Calculated properties

At the DFT (r2SCAN) level, ordered MgAl0.5In1.5O4 (#166) (same cell size and shape as Mg2AlGa3O8) shows a mean distance to the nearest neighbour of 1.909 Å and a mean distance from the In site to its 6 nearest neighbours of 2.075 Å.

According to hybrid DFT (HSE06), ordered Si0.5Ge0.1Sn0.4 (#119) (under 4 GPa pressure) (remark: without LO-TO splitting) has a highest zone-center phonon of 394 cm⁻¹.

At the vdW-DF-cx level, the cobalt iridium fluoride CoIrF6 (#148) (under 3 GPa pressure) shows a volume of 11.1 Å³ per atom.

At the DFT (LDA) level, ordered Sn0.5Ge0.5 (#156) (under 3 GPa pressure) shows a volume of 26.1 Å³ per atom.

According to r²SCAN-L, intermetallic Y3Ru2Au (#123) has a computed band gap of 0.00 eV.

At the hybrid DFT (HSE06) level, intermetallic Ti4IrAg (#123) (under 4 GPa pressure) (remark: without LO-TO splitting) shows a highest zone-center phonon of 378 cm⁻¹.

According to PET-OMat-S (machine-learned potential), ordered InP0.5As0.25Sb0.25 (#156) has an elastic constant C44 of 15.51 GPa, a Poisson's ratio (Hill average) of 0.317, a Vickers hardness (empirical estimate) of 2.964 GPa, a longitudinal speed of sound in a polycrystal of 3.817 km/s, a transverse speed of sound in a polycrystal of 1.977 km/s and an elastic Debye temperature of 212.8 K.

At the DFT (r2SCAN) level, Cs2MoO2S2 (#15) (-1.2% equibiaxial strain in (001)) shows a lowest optical phonon at the zone centre (negative if imaginary) of 26.12 cm⁻¹, a mean electronic relative permittivity of 3.240 and a long-wavelength refractive index (mean over directions) of 1.800.

Experiment gives unstrained Mo0.6Ta0.4 (alloy, Im-3m) a resistivity of 21.2 μΩ cm (273 K, dc four-probe). At the DFT-PBEsol level, intermetallic Ta2Mo3 (#139) (same cell size and shape as W2Mo3) shows a lowest optical phonon at the zone centre (negative if imaginary) of 99.49 cm⁻¹, a resistivity from phonons at 300 K (in the basal plane) of 4.151 μΩ cm, a resistivity from phonons at 300 K (along c) of 5.040 μΩ cm, an electron-phonon coupling constant λ of 0.273 and an electrons' mean free path at 300 K of 19.02 nm.

At the DFT-PBEsol level, WTaSi2 (P-6m2) (on the lattice of WMoSi2) shows a resistivity times mean free path, ρλ (in the basal plane) of 9.797 10⁻¹⁶ Ω m² and a resistivity times mean free path, ρλ (along c) of 11.22 10⁻¹⁶ Ω m².

At the hybrid DFT (HSE06) level, intermetallic TiPd7 (#225) shows a density of states within about 0.2 eV of the Fermi level of 0.606 states/eV per atom, a shear modulus (Hill average) of 65.73 GPa, a Young's modulus (Hill average) of 176.2 GPa, an elastic constant C11 of 229.2 GPa, an elastic constant C12 of 162.1 GPa and an elastic constant C44 of 102.8 GPa.

At the vdW-DF3-opt2 level, the strontium lanthanum platinum arsenide SrLaPt2As2 (#164) shows a formation energy of -1.17 eV per atom.

At the ωB97X level, the potassium gold selenide K3AuSe2 (#167) shows a computed smallest direct gap of 7.438 eV.

At the HSEsol level, intermetallic SrIr2In2 (#139) shows a lowest optical phonon at the zone centre (negative if imaginary) of 84.33 cm⁻¹.

At the DFT-PBEsol level, NaAlS2 (R-3m) shows an elastic Debye temperature of 500.6 K.

At the r²SCAN+SOC level, the tungsten silicide WSi (#129) (+2% strain applied along the [100] axis) shows a density of states within about 0.2 eV of the Fermi level of 0.228 states/eV per atom, a mean Fermi velocity of 4.426 10⁵ m/s, an energy relative to the unstrained cell of 4.906 meV/atom and a uniaxial stress, positive in tension of 5.695 GPa.

At the DFT-PBEsol level, intermetallic TiAuZnAl (#216) (remark: without LO-TO splitting) shows a highest zone-center phonon of 231 cm⁻¹.

At the DFT-PBEsol level, ordered Cs0.5Rb1.5S (#115) shows an elastic Debye temperature of 147.5 K.

At the DFT-PBEsol level, the hafnium tantalum niobium germanide HfTaNb2Ge2 (#107) shows a lowest optical phonon at the zone centre (negative if imaginary) of 81.14 cm⁻¹.

Experiment gives unstrained AgGaTe2 (I-42d) a band gap of 1.15 eV. At the DD-RSH-CAM level, AgGaTe2 (I-42d) (-2.25% uniaxial strain along [110], other dimensions held) shows a computed smallest direct gap of 1.441 eV.

At the hybrid DFT (HSE06) level, the lithium silver iodide LiAg3I4 (#121) shows a computed smallest direct gap of 3.087 eV.

At the WC level, In5N2PSbAs (#8) (remark: doubtful: it includes the strain energy of another functional's geometry) shows an energy of mixing from In5N2PAs2 and In5N2PSb2 in the Imm2 structure of -0.046 meV/atom.

According to hybrid DFT (HSE06), intermetallic MgHg3RhNi (#12) (under 8 GPa pressure) (remark: without LO-TO splitting) has a highest zone-center phonon of 346 cm⁻¹.

According to HSE12s, TiAs (P-6m2) (-2% biaxial strain in the (0001) plane) (remark: without LO-TO splitting) has a highest zone-center phonon of 265 cm⁻¹.